First-principles data

r2SCAN predicts that magnesium chromite [I41/amd, No. 141] has a computed largest energy gap near the Fermi level of 2.449 eV and a computed energy gap between occupied and unoccupied states of 2.449 eV. Experimentally, MgCr2O4 (Fd-3m) has an optical gap of 1.95 eV (nanostructure, diffuse reflectance).
HSE06@PBE gives ordered Si0.5Ge2.5N4 [Pm, No. 6] a computed largest energy gap near the Fermi level of 4.051 eV and a computed energy gap between occupied and unoccupied states of 4.051 eV.